Calculations on Pb3Si5 in Amm2 with PET-OMAD-S (machine-learned potential) yield a V/N of 26.5 Å^3/atom.
With PET-OMat-S (machine-learned potential), we obtain for a sheet of SrPbPBr (on the lattice of SrPbPI) (remark: without LO-TO splitting) a maximum zone-center phonon frequency (no LO-TO splitting) of 256 cm⁻¹.
Calculations on SeTe3VW in P3m1 (on the lattice of WMoSeTe3) with rev-vdW-DF2 yield a mean nearest-neighbor separation of 2.650 Å and a ⟨d_NN⟩ (V site, 6-fold coordination) of 2.608 Å.
Calculations on Co2NiSi2V in Pmc21 with DFT-LDA yield a density of states within about 0.4 eV of the Fermi energy of 0.964 states/eV per atom, a spin polarisation near the Fermi level of 14.02 % and a maximum site-projected spin moment of 0.962 μ_B.
Calculations on BeSc2P2S in P-6m2 (at 3 GPa) with r2SCAN meta-GGA yield a V/N of 20.5 Å^3/atom.
Calculations on SnGeSi6 in Amm2 (-0.8% uniaxial strain along [010]) with DFT (PBE) (remark: doubtful: the gap is so narrow that the bands may be crossed or inverted) yield a calculated bandgap energy of 0.06 eV.
With PBE+D3(BJ), we obtain for As3B2Sb in P-3m1 a cell parameter a of 3.355 Å, a c-axis length of 21.53 Å, a ρ of 5.828 g/cc and a mean nearest-neighbor separation of 2.105 Å.
Calculations on Al3CoHf2 in P63/mmc with DFT (PBE) yield a cell parameter a of 5.229 Å and a c-axis length of 8.237 Å.
With PBE0, we obtain for CuKN2Ti in P-4m2 (+1% biaxial strain in the (001) plane, other dimensions held) a calculated direct gap E_g,dir of 2.999 eV.
With DFT (PBEsol), we obtain for CMoTi in P3m1 (-0.5% uniaxial strain along [0001]) a cell parameter a of 2.991 Å, a c-axis length of 4.753 Å, a ρ of 7.028 g/cc, a mean nearest-neighbor separation of 2.100 Å, a minimum first-shell coordination distance d_min of Ti of 2.096 Å and a first-shell Ti bond distance (max.) of 2.096 Å.
Calculations on Mg3CdZn2O6 in Cm (+1.2% biaxial strain in the (001) plane) with DFT (PBEsol) yield a first-shell Mg bond distance (max.) of 2.015 Å and a strain perpendicular to the (001) plane of -1.486 %.
With HSE06 hybrid DFT, we obtain for FeNbO6Pb2 in Fm-3m (spins alternating (111) planes) a magnetization M of 0.00 Bohr magnetons per atom.
With DFT (PBEsol), we obtain for cristobalite-type BPO4 in I-4 (+1.5% biaxial strain in the (001) plane) (remark: without LO-TO splitting) a maximum zone-center phonon frequency (no LO-TO splitting) of 1103 cm⁻¹.
Calculations on F10HfSn3 in Pmmm with DFT (PBE) yield a heat of formation of -2.67 eV atom⁻¹.
With rVV10+SOC, we obtain for Hg2Mg3Te6Zn in P3m1 a heat of formation of -0.51 eV atom⁻¹.
Calculations on As2MgSn in R3m (+1.5% uniaxial strain along [0001]) with MACE-MPA-0 (machine-learned potential) yield a V/N of 28.9 Å^3/atom.
With LAK, we obtain for corundum-type indium(III) oxide (+1.2% biaxial strain in the (0001) plane) a V/N of 13.3 Å^3/atom. In the lab, unstrained In2O3 (R-3c) shows a volume of 12.61 Å³/atom (diffraction).
Calculations on CoNiSi4 in P4/mmm (+1% biaxial strain in the (001) plane) with PET-MAD-S 1.6 (machine-learned potential) (remark: without LO-TO splitting) yield a maximum zone-center phonon frequency (no LO-TO splitting) of 420 cm⁻¹.
With DFT-LDA, we obtain for AlAsBN in R3m a density of states within about 0.2 eV of the Fermi energy of 0.145 states/eV per atom.
With DFT-LDA, we obtain for CsCl-type cobalt monosilicide in Pm-3m a density of states within about 0.2 eV of the Fermi energy of 0.878 states/eV per atom, an average v_F of 2.483 10⁵ m/s, a spin polarisation near the Fermi level of -52.91 % and a maximum site-projected spin moment of 0.462 μ_B.
Calculations on AuLa2Zn in P4/mmm (+0.8% biaxial strain in the (001) plane) with DFT (PBE) yield a V/N of 27.1 Å^3/atom.
With PET-OMat-S (machine-learned potential), we obtain for WZ aluminum arsenide (+1.2% biaxial strain in the (10-10) plane) a strain-induced change in total energy of 2.936 meV/atom and a mean in-plane stress (negative in compression) of 1.673 GPa.
With DFT (PBEsol), we obtain for CHf5N5Zr in Cm (-0.8% uniaxial strain along [001]) a density of states within about 0.4 eV of the Fermi energy of 0.278 states/eV per atom, a strain-induced change in total energy of 0.850 meV/atom and a uniaxial stress (+ tensile, − compressive) of -3.096 GPa.
Calculations on GeHfMg2O6 in R3 with DFT (PBE) yield a C33 of 253.8 GPa, a C44 of 77.94 GPa, a Poisson's ratio (Hill) of 0.280, a longitudinal sound speed in the polycrystalline material of 6.543 km s⁻¹, a S-wave velocity of the polycrystalline material of 3.616 km s⁻¹ and an elastic-constant Debye temperature T_D of 543.0 K.